DFT results

compound; symmetry; system; method; remark; result; measured
ZrSn2O6; P-31m; -; rigid-ion Morse (force field); -; "elastic constant C44 159.0 GPa; Hill-averaged Poisson ratio 0.269; longitudinal sound velocity v_l (polycrystalline) 7.706 km/s; aggregate shear-wave velocity V_S 4.330 km/s; Debye characteristic temperature from elastic data 625.3 K"; -
In3Al3P2As4; P3m1, #156; (0001) biaxial strain, ε_∥ = +1.5%, ε_⊥ = 0; HSE; -; "mean nearest-neighbour (NN) spacing 2.500 Å; d_min(In–first shell) 2.575 Å; longest In–neighbour distance in the first coordination sphere 2.654 Å"; -
ordered MnCo2Sn0.75Si0.25; R-3m, #166; -; GGA-PBEsol; doubtful: the average over energy may be far from the value at the Fermi level itself, and can even change the other way; spin polarization near E_F 53.12 %; -
La8Sc2Sb2SeS3; C2/m; on the lattice of La8Al2Sb2SeS3; GGA-PBEsol; -; computed bandgap energy 0.00 eV; -
ZrCo2Al; Fm-3m; -; GGA-PBEsol; -; "elastic constant C12 127.5 GPa; elastic constant C44 94.23 GPa; largest on-site spin moment 0.560 μB; Hill-averaged Poisson ratio 0.292; longitudinal sound velocity v_l (polycrystalline) 6.326 km/s; aggregate shear-wave velocity V_S 3.431 km/s"; -
V7Cu; I4/mmm, #139; -; r²SCAN; -; "near-Fermi-level density of states (DOS, window half-width ≈ 0.2 eV) 1.136 states/eV per atom; Voigt–Reuss–Hill shear modulus 46.91 GPa; Hill-averaged Young's modulus 130.1 GPa; elastic constant C11 260.4 GPa; elastic constant C12 158.6 GPa; elastic constant C13 155.1 GPa"; -
RuNi5; Amm2, #38; -; r²SCAN; -; "near-Fermi-level density of states (DOS, window half-width ≈ 0.2 eV) 1.231 states/eV per atom; spin polarization near E_F -57.89 %; largest on-site spin moment 1.084 μB"; -
CaF2; P4_2/mnm, #136; -; MS-B86bl; -; computed lowest direct band-gap energy E_dir 7.718 eV; CaF2 (Fm-3m): smallest direct gap 12.1 eV (far-UV reflectance)
AlB2-type PuB2; P6/mmm; -; GGA-PBEsol; not the ground state; magnetization M 1.29 μ_B/atom; -
ordered In0.5Ga0.5N; P-3m1, #164; -; GGA-PBEsol; -; median of the energy distribution of optical transitions 5.320 eV; -
CH6BF4N3; R3m; at 3 GPa; LDA; -; CBM effective mass 1.96 m_0; -
Y2InGa2Sb5; I4mm, #107; -; MACE-MPA-0 (machine-learned potential); -; enthalpy of formation -0.37 eV atom⁻¹; -
Ca2AuP; R3m, #160; -; GGA-PBEsol; doubtful: the gap is so narrow that the bands may be inverted; CBM effective mass 0.46 m_0; -
Pt2Fe5Pd3; P2/m, #10; -; HSE; -; average volume per atom 14.3 Å3/atom; -
Ta3B4; Immm, #71; -; BEEF-vdW; -; average volume per atom 10.4 Å3/atom; volume 10.30 Å³/atom (diffraction)
ZrCu4Cd; F-43m, #216; -; PET-OMat-S (machine-learned potential); -; "longitudinal sound velocity v_l (polycrystalline) 4.696 km/s; aggregate shear-wave velocity V_S 2.513 km/s; Debye characteristic temperature from elastic data 341.4 K"; -
NbCrPt6; P-6m2, #187; -; r²SCAN; -; "spin polarization near E_F 40.36 %; Voigt–Reuss–Hill shear modulus 84.36 GPa; Hill-averaged Young's modulus 227.6 GPa; elastic constant C11 391.6 GPa; elastic constant C12 185.6 GPa; elastic constant C13 183.0 GPa"; -
ordered Sn2PbS0.5Te2.5; P3m1, #156; -; HSE; doubtful: the cells may differ in a second way, such as a distortion that only some of them made, so their differences needn't come from the stated change; computed bandgap energy 0.38 eV; -
ordered BaZr0.5Ti0.5O3; P4/mmm, #123; -; GW (G0W0 from r2SCAN); -; "absorption edge at α = 10 μm⁻¹ 4.535 eV; reflectance R at λ = 589 nm 14.01 %; refractive index at 589 nm 2.196; optical constant k at λ = 589 nm 0.000; refractive index at 193 nm 2.081; optical constant k at λ = 193 nm 0.616"; -
ordered Cd0.2Zn0.8S0.6Se0.4; I-4m2, #119; -; r²SCAN; -; CBM effective mass 0.16 m_0; -
TiTa5Al2; P-4m2, #115; keeping the TiMo5Al2 lattice; HSE; -; computed bandgap energy 0.00 eV; -
Fe13Ir3; P4/mmm; -; PBEsol+DMFT; -; "maximum PM-phase persistent d-shell moment 2.324 μB; largest instantaneous d-electron local moment 2.635 μB"; -
MgNbPt2; P4/mmm, #123; -; PET-OMAD-S (machine-learned potential); without LO-TO splitting; highest Γ-point phonon frequency 293 cm^-1; -
Y2Pt2O5; P4_2/m, #84; -; PET-OMat-S (machine-learned potential); -; "Voigt–Reuss–Hill shear modulus 43.61 GPa; Hill-averaged Young's modulus 118.7 GPa; elastic constant C11 201.1 GPa; elastic constant C12 91.56 GPa; elastic constant C13 104.5 GPa; elastic constant C33 300.1 GPa"; -
orthorhombic MgSiN2; Pna21; -; WC; -; reciprocal of the direction-averaged inverse hole effective mass 1.398 m_0; -
Li2MgZrSeS3; Pm, #6; -; vdW-DF-cx; -; average volume per atom 18.6 Å3/atom; -
Nb2Co2GaBi; I-42d, #122; -; SCAN; doubtful: it includes the strain energy of another functional's geometry; enthalpy of formation -0.27 eV atom⁻¹; -
Fe6AlGe2; P-62m, #189; -; PBEsol+SOC; -; magnetization M 1.32 μ_B/atom; -
MgBe3Se4; P-43m, #215; -; r²SCAN; -; "elastic constant C44 46.57 GPa; Hill-averaged Poisson ratio 0.274; longitudinal sound velocity v_l (polycrystalline) 5.554 km/s; aggregate shear-wave velocity V_S 3.097 km/s; Debye characteristic temperature from elastic data 381.9 K"; -
CoNi2Cu2; Imm2, #44; keeping the RuNi2Cu2 lattice; r²SCAN; -; "near-Fermi-level density of states (DOS, window half-width ≈ 0.2 eV) 0.696 states/eV per atom; spin polarization near E_F -52.39 %; largest on-site spin moment 2.012 μB"; -
HfRuRhIn; P-43m; +3% biaxial strain in the (111) plane; PET-OMAD-S (machine-learned potential); -; average volume per atom 16.9 Å3/atom; -
Ge2Si2C; Imm2, #44; pressurized to 12 GPa; GFN1-xTB (tight binding); -; average volume per atom 16.7 Å3/atom; -